## Ru3Ta (space group Pm-3m)
PBEsol+DMFT at 600 K with a fixed double counting, paramagnetic results
paramagnet's gap by DMFT: 0.0 eV
mass enhancement by DMFT: 1.17
electronic heat capacity coefficient γ by DMFT, per formula unit: 11.4 mJ/(mol K²)
instantaneous local moment by DMFT: 1.544 μB
lasting local moment by DMFT: 0.16 μB

## Mg3FeO4 (space group I4/mcm)
r²SCAN+U results
mean voltage with Li down to 1.5 V: 1.71 V
capacity for Li down to 1.5 V: 174 mAh/g
change of volume with Li down to 1.5 V: 15 %
share of the capacity that fully reducing Fe could supply: 100 %

## GaFe6 (space group C2/m), (10-1)-oriented surface
r²SCAN results
work function: 4.06 eV

## CaPd7 (space group Fm-3m)
r²SCAN results
net magnetic moment: 0.00 μB/atom

## Co2Y13 (space group P-1)
r²SCAN results
remark: the magnetic order is undecided
net magnetic moment: 0.00 μB/atom

## orthorhombic VInO4
r²SCAN+rVV10 results
density: 4.77 g/cm³
energy above competing phases: -55 meV/atom
cohesive energy: 5.48 eV/atom
measured: VInO4 (phase not stated): density = 4.61 g/cm³ (crystalline phase)

## AlTa3C (space group Pm-3m)
r²SCAN results
formation energy: -0.14 eV/atom

## monoclinic AgO
HSE results
calculated band gap: 0.87 eV
measured: band gap = 1.1 eV (upper end of a quoted experimental range)

## Mg15Si (space group P-6m2), (10-10)-oriented surface
r²SCAN results
surface energy: 0.67 J/m2

## NaYMo2O8 (space group I-4)
r²SCAN results
volume: 12.6 Å³/atom

## SmPt2Si2 (space group P4/nmm), (101) surface
r²SCAN results
work function: 3.27 eV

## PON9 (space group P2_1/c), (11-1)-oriented surface
r²SCAN+rVV10 results
surface energy: 0.13 J/m2